First-principles data

formula & symmetry & case & method & remark & calculated least direct gap [eV] & observed \\
\hline
chalcopyrite CdSiAs2 & - & r2SCAN-optimized structure & G0W0@HSE06 & - & 1.66 & band gap = 1.55 eV \\
GdCd4O(BO3)3 & Cm, #8 & r2SCAN-optimized structure & r2SCAN0 & - & 4.87 & - \\
Y2Mo4O15 & P2_1/c, #14 & r2SCAN-optimized structure & G0W0@PBE & - & 5.69 & - \\
ErBiW2O9 & Pnma & on the r2SCAN structure & PBEsol-1/2 & 4f levels left out & 4.52 & - \\